Calculated properties

Compound; Symmetry; Functional; Volume [Å³ per atom]; measured
orthorhombic Zn2AgMgBa; Imm2, orthorhombic; r²SCAN; 24.2; -
PdPtTe3; R-3m; r2SCAN+rVV10; 23.8; -
monoclinic Sn4Mg; P2_1/c, monoclinic; r²SCAN; 28.6; -
Cs3NdSm2Te6; C2/m; r2SCAN+rVV10; 40.4; -
orthorhombic IrSr2Si; Amm2, orthorhombic; r²SCAN; 27.7; -
Bi3AuO6; Cmc21; r²SCAN; 16.2; -
orthorhombic SnIn3Ag; Fmmm, orthorhombic; r²SCAN; 25.4; -
orthorhombic SnPdS; Pca2_1, orthorhombic; r²SCAN; 19.6; -
tetragonal CoCu2Sr2O2Se2; I4/mmm, tetragonal; r²SCAN; 16.8; volume 16.72 Å³/atom (298 K, diffraction)
orthorhombic CoCaSi4O10; Ccce, orthorhombic; r2SCAN+U; 12.9; -
BaCoGa2; Cmcm; r²SCAN; 22.7; -
rhombohedral Zn6AuPt; R-3m, rhombohedral; r²SCAN; 14.5; -
triclinic C18H10Cl2N2O2; P-1, triclinic; r2SCAN+rVV10; 10.2; volume 10.65 Å³/atom (diffraction)
orthorhombic LaSi3; Cmcm, orthorhombic; r²SCAN; 21.5; -
tetragonal RhMg8; I4/mmm, tetragonal; r²SCAN; 20.1; -
La2Tc2O7; Fd-3m; r²SCAN; 13.4; -
orthorhombic SnAu6Sb2; Fdd2, orthorhombic; r²SCAN; 21.9; -
cubic SnCoTiLi; F-43m, cubic; r²SCAN; 13.9; -
tetragonal CaCs2H2F2; I4/mmm, tetragonal; r²SCAN; 22.6; -
hexagonal TiO; P-6m2, hexagonal; r2SCAN+U; 9.7; TiO (Fm-3m): volume 9.89 Å³/atom (diffraction)
tetragonal MgAgSrF6; P4_2nm, tetragonal; r²SCAN; 14.7; -
triclinic Fe2CuH2As2O10; P-1, triclinic; r2SCAN+U; 11.0; -
Rb2KUO4; C2/m; r2SCAN+U; 18.6; -
hexagonal InCa2; P6_3/mmc, hexagonal; r²SCAN; 31.7; InCa2 (Pnma): volume 32.53 Å³/atom (diffraction)
monoclinic PdSiSeS2; C2/m, monoclinic; r2SCAN+rVV10; 21.7; -
tetragonal Na3PO4; -; r²SCAN; 12.2; -
tetragonal In4Pd15V; P4/mmm, tetragonal; r²SCAN; 15.7; -
rhombohedral Al4PtRu2Ni; R-3m, rhombohedral; r²SCAN; 13.0; -
tetragonal Mo5Nb2Ti; I4/mmm, tetragonal; r²SCAN; 16.1; -
tetragonal MgCaBa4; P4/mmm, tetragonal; r²SCAN; 54.7; -
orthorhombic Zn5Au7Sc; Imm2, orthorhombic; r²SCAN; 16.8; -
Rb3Ca2NpSe6; C2/m; r2SCAN+rVV10; 30.7; -